Calculated properties

ZrPd3 in I4/mmm, #139 / AM05 / calculated band-gap energy: 0.00 eV
InAl5GaP4Sb3 in Cm, #8 / vdW-DF-C09 (remark: doubtful: it includes the strain energy of another functional's geometry) / E_form: -0.28 eV/atom
Bi2O2Te in I4/mmm, #139, +2% uniaxial strain along [001] / DFT-r2SCAN / DOS within ~0.2 eV of EF: 0.045 states/eV per atom / E_strained − E_unstrained: 2.224 meV atom⁻¹ / applied uniaxial stress (σ > 0 for tension): 1.715 GPa
Mg2AgAlSe4 in I-42m, #121, +1.6% biaxial strain in the (001) plane / DFT-r2SCAN / out-of-plane strain ε⊥ for the (001) orientation: -2.398 %
Na2Ag2TiS4 in C222, #21 / DFT-r2SCAN / CBM effective mass: 1.31 m_e
SiGeO4 in P1, #1, at 2 GPa / DFT-HSE06 / calculated band-gap energy: 6.51 eV
LaZrPd2Ge2 in P-3m1, #164 / DFT-r2SCAN / mass density: 8.068 g/cc / average nearest-neighbor distance ⟨dNN⟩: 2.716 Å / a: 4.385 Å / lattice constant c: 7.271 Å / average distance from the Pd site to its 7 nearest neighbors: 2.731 Å
AgAl in Amm2, #38 / DFT-r2SCAN / volume: 17.8 A^3/atom; vs experiment: AgAl (R-3m): volume = 17.18 Å³/atom (diffraction)